compound, symmetry, system, theory, remark, result, lab value
TbCrSe3, Pnma, -, r2SCAN+rVV10, 4f moments left out, magnetic moment 0.00 μB/atom, -
TiMnSn4, P6222, -, DFT (r2SCAN), -, magnetic moment 0.50 μB/atom, -
rock-salt ScS, Fm-3m, -, DFT (r2SCAN), -, bulk modulus 107 GPa, -
K3MgCo2F9, P4/mmm, -, r2SCAN+U, -, formation energy -2.99 eV/atom, -
Li2BeGeSe4, I-4, -, DFT (r2SCAN), -, density 3.95 g/cm³; energy above competing phases -14 meV/atom; cohesive energy 3.55 eV/atom, -
AuDyGe, No. 186, -, DFT (r2SCAN), -, density 11.55 g/cm³; energy above competing phases -99 meV/atom; states at Fermi level 0.11 per eV per atom, -
CrLiGeO₄, No. 74, -, hybrid DFT (HSE06), -, formation energy -2.12 eV/atom, -
chalcopyrite CuInSe2, I-42d, -, DFT (r2SCAN), -, relative energy of the α-NaFeO2-type form 176 meV per atom, -
(001)-oriented NaKS₂O₇ surface, No. 2, -, r2SCAN+rVV10, -, surface energy 0.32 J/m2, -
Ag₂CaGe₂, No. 139, -, DFT (r2SCAN), -, volume 20.4 Å³/atom, volume = 20.49 Å³/atom (diffraction)
NbTi₂Si, No. 63, -, DFT (r2SCAN), -, formation energy -0.51 eV/atom, -
Zn₂CaN₂, No. 164, -, DFT (r2SCAN), -, formation energy -0.55 eV/atom, -
(105)-oriented Al₄Fe₅Si surface, No. 123, -, DFT (r2SCAN), -, surface energy 1.61 J/m2, -
In₃AgSb₂Te₂, No. 115, -, the RPA on the volume (on r2SCAN's orbitals), -, volume by the RPA 33.82 Å³ per atom, -
(010)-oriented CuNaS₂ surface, No. 58, -, DFT (r2SCAN), -, ionization potential 6.23 eV, -
V₃Ca₂O₈, No. 12, -, r2SCAN+U+rVV10, -, density 3.87 g/cm³; energy above competing phases 26 meV/atom, -
Mo3Mn3B8, Pmm2, (111) surface, DFT (r2SCAN), -, surface energy 2.21 J/m2, -
ZnHgMg₂S₄, No. 121, -, hybrid DFT (HSE06), -, theoretical band gap 2.79 eV, -
Nb₄Ra₄O₁₁, No. 123, -, DFT (r2SCAN), -, bulk modulus 156 GPa, -
wurtzite-derived Mg2SbN3, Cmc21, -, derived from diffusion Monte Carlo on cohesion (with LDA's fixed nodes) and from the RPA on formation and cohesion (on r2SCAN's orbitals), -, shortfall of the RPA's cohesive energy 0.18 eV per atom, -
BaSi₇N₁₀, No. 7, -, DFT (r2SCAN), -, formation energy -1.34 eV/atom, -
NiLa, No. 63, non-spin-polarized, DFT (r2SCAN), -, volume 22.7 Å³/atom, -
cubic AlLaO₃, No. 221, -, hybrid DFT (HSE06), -, volume 10.8 Å³/atom, volume = 11.11 Å³/atom (diffraction)
Rh₃FeZr₈, No. 21, -, DFT (r2SCAN), -, shear modulus 13 GPa; Young's modulus 37 GPa, -
Ni2O(PO4), I41/amd, -, DFT (r2SCAN), the magnetic order is undecided, magnetic moment 0.00 μB/atom, -
Nb2AlB6, P6/mmm, -, the RPA on formation and cohesion (on r2SCAN's orbitals), -, cohesive energy by the RPA 6.14 eV per atom; formation energy by the RPA -0.508 eV per atom, -
L12 Ni₃Ge, -, -, "r2SCAN, quasi-harmonic to first order", -, mean linear thermal expansion at 300 K by r2SCAN 12.3 10⁻⁶/K; mean linear thermal expansion from 300 to 1000 K by r2SCAN 13.0 10⁻⁶/K; mean Grüneisen parameter at 300 K by r2SCAN 2.19; thermal pressure coefficient at 300 K by r2SCAN 7.71 MPa/K, -
(110)-oriented zinc-blende BeSe surface, -, -, r2SCAN+rVV10, -, surface energy 0.72 J/m2, -
Mn₃GeO₆, No. 146, -, hybrid DFT (HSE06), -, formation energy -1.83 eV/atom, -
Ni₆MnAs, No. 225, -, DFT (r2SCAN), -, formation energy -0.14 eV/atom, -
orthorhombic NaClO4, Cmcm, -, DFT (r2SCAN), -, magnetic moment 0.00 μB/atom, -
(100)-oriented half-Heusler PtTiGe surface, -, -, DFT (r2SCAN), -, surface energy 2.17 J/m2, -